Simulation summary

CoCl3 (P-31m), 2D slab, 1 layer by DFT-LDA => calculated band gap 1.00 eV
VTeSe4 (P-1), sheet, 1 layer by HSE06+D3(BJ) => calculated band gap 0.37 eV
Y5P4S (I4/m), (110) surface plane, 12.5 Å film by TASK => calculated band gap 0.00 eV
ordered Hf0.25Ti1.75N (Imm2), (010) surface plane, 6.9 Å film by HISS => calculated band gap 0.00 eV
CdSnZn2Te4 (C2/m), (100) surface plane, 13.7 Å film by DFT (r2SCAN) => calculated band gap 0.00 eV
IrRhCoAl3 (P4mm), (110) surface, 6.2 Å film by DFT (PBEsol) => calculated band gap 0.00 eV
Cd2ZnS2Te (Imm2) by hybrid DFT (HSE06) => calculated band gap 1.41 eV
Cs2SnBr4I2 (I4/mmm) by hybrid DFT (HSE06) => calculated band gap 1.94 eV; vs experiment: Cs2SnBr4I2 (alloy, Fm-3m): optical gap = 1.63 eV (film, UV-vis-NIR absorption edge)
MgInAl (P4/nmm), (100) surface plane, 9.3 Å film by hybrid DFT (HSE06) => calculated band gap 0.00 eV
RhNi3Cu3 (Cm) by DFT (PBEsol) => calculated band gap 0.00 eV
RuIr8, slab cut parallel to the (110) plane, about 12 Å thick ({100} on the underlying cubic axes) by HISS => calculated band gap 0.00 eV
MnGaAl2 (I4/mmm), (100) surface plane, 3.7 Å film by PBEsol+DMFT => calculated band gap 0.00 eV
SnSi4C3Ge2 (Imm2), 2D slab, 1 layer by rev-vdW-DF2 => calculated band gap 0.00 eV
H2Cd2O3 (P-3m1), 2D slab, 1 layer by r²SCAN+D3(BJ) => calculated band gap 1.59 eV
BaZrP2 (R-3m), (11-20) surface plane, 5.9 Å film by DFT (r2SCAN) => calculated band gap 0.00 eV
Ta2NbAg6 (R-3m) by hybrid DFT (HSE06) => calculated band gap 0.00 eV
BaPtZn (P63/mmc), (11-20) surface plane, 8.8 Å film by r²SCAN+SOC => calculated band gap 0.00 eV
V5Ge (Cmmm), (100) surface plane, 6.2 Å film by BLYP => calculated band gap 0.00 eV
Ti3Nb3GeSi2 (P-62m), (10-10) surface plane, 17.7 Å film by hybrid DFT (HSE06) => calculated band gap 0.00 eV
anatase-type ZrO2 (I41/amd), (110) surface, 4.2 Å film by DFT-LDA => calculated band gap 2.65 eV; vs experiment: bulk ZrO2 (phase not stated): band gap = 5.8 eV
AlBiS2 (P2/c), (110) surface, 9.6 Å film by hybrid DFT (HSE06) => calculated band gap 0.96 eV
PbCd2ZnSe4 (Cm), (010) surface plane, 6.4 Å film by DFT (r2SCAN) => calculated band gap 1.92 eV
ordered GaAs0.5Sb0.5 (Pmn21) by HISS => calculated band gap 0.95 eV; vs experiment: GaAs0.5Sb0.5 (alloy, F-43m): band gap = 0.81 eV
CsInBiH (P3m1), (11-20) surface plane, 9.5 Å film by DFT (r2SCAN) => calculated band gap 1.32 eV